We ran v2-sregTM on Co2PtSiGe in Amm2 and found that its near-Fermi-level density of states (DOS, window half-width ≈ 0.4 eV) is 0.581 states/eV per atom and its largest atomic spin magnetic moment is 1.213 μB.
We ran rMS-RPBEl on MnSiN2 in P63/mmc (remark: not the ground state) and found that its volume is 10.2 Å³/atom. When MnSiN2 (Pna21) is measured, the volume is 10.83 Å³/atom (diffraction).
We ran HSE06 hybrid DFT on Re3Se2Te4 in P-6m2 and found that its magnetic moment per atom is 0.25 Bohr magnetons per atom.
We ran OFR2 on FeGaIn in Pmmm (AFM, alternating (010) planes) and found that its near-Fermi-level density of states (DOS, window half-width ≈ 0.4 eV) is 0.613 states/eV per atom and its largest atomic spin magnetic moment is 1.655 μB.